crystal & symmetry & case & theory & remark & result & measured \\
\hline
rock-salt NpS & - & biaxially strained by +1.6% in the (001) plane & HSE & doubtful: the cells may be in different spin or electronic states, so their differences needn't come from the stated change & electronic density of states near the Fermi level (within about 0.2 eV) 0.894 states/eV per atom; DOS spin polarization near E$_F$ 65.89 %; maximum atom-resolved spin moment 3.779 μ_B; total energy per atom referenced to zero strain -35.68 meV per atom; mean in-plane stress σ$_∥$ (positive = tensile) 2.350 GPa & unstrained NpS (Fm-3m): ordered moment 0.7 μB (for Np) \\
monoclinic Ru$_3$Mo$_2$W$_3$ & #6 & - & rSCAN & - & electronic density of states near the Fermi level (within about 0.2 eV) 0.972 states/eV per atom & - \\
tetragonal NiPt$_2$Co$_3$Fe$_2$ & #119 & - & r²SCAN & - & electronic density of states near the Fermi level (within about 0.2 eV) 0.819 states/eV per atom; DOS spin polarization near E$_F$ -68.47 %; maximum atom-resolved spin moment 3.161 μ_B & - \\
tetragonal WB & - & P = 10 GPa & SG4 & - & electronic density of states near the Fermi level (within about 0.2 eV) 0.289 states/eV per atom & - \\
rhombohedral GaRuO$_3$ & #148 & - & v2-sregTM & - & electronic density of states near the Fermi level (within about 0.2 eV) 0.342 states/eV per atom; DOS spin polarization near E$_F$ -99.66 %; maximum atom-resolved spin moment 0.865 μ_B & - \\
ZrNbSi2Bi2 & P4mm & +2.4% uniaxial strain along [001] & vdW-DF-cx & - & electronic density of states near the Fermi level (within about 0.2 eV) 0.309 states/eV per atom & - \\
tetragonal AlInTi$_2$ & #123 & - & r²SCAN & - & electronic density of states near the Fermi level (within about 0.2 eV) 0.746 states/eV per atom; Fermi velocity averaged over the Fermi surface 3.388 10⁵ m/s & - \\
trigonal Ta$_2$WS$_2$Te$_4$ & #156 & - & rev-vdW-DF2 & - & electronic density of states near the Fermi level (within about 0.2 eV) 0.979 states/eV per atom & - \\
tetragonal Al$_2$CuTi$_2$ & #107 & biaxially strained by +2% in the (001) plane & vdW-DF3-opt1 & - & electronic density of states near the Fermi level (within about 0.2 eV) 0.666 states/eV per atom & - \\
L10 FeNi & P4/mmm & at 4 GPa & GGA-PBEsol & - & electronic density of states near the Fermi level (within about 0.2 eV) 0.634 states/eV per atom; Fermi velocity averaged over the Fermi surface 4.481 10⁵ m/s; DOS spin polarization near E$_F$ -23.59 %; maximum atom-resolved spin moment 2.468 μ_B & FeNi (alloy, Fm-3m) at ambient pressure: ordered moment 2.6 μB (for Fe, neutron diffuse scattering) \\
tetragonal Al$_5$Pd$_4$Co & #123 & - & MS-B86bl & - & electronic density of states near the Fermi level (within about 0.2 eV) 0.308 states/eV per atom; DOS spin polarization near E$_F$ 3.74 %; maximum atom-resolved spin moment 0.901 μ_B & - \\
hexagonal PdHfSb & #189 & - & LDA & - & electronic density of states near the Fermi level (within about 0.2 eV) 0.751 states/eV per atom & - \\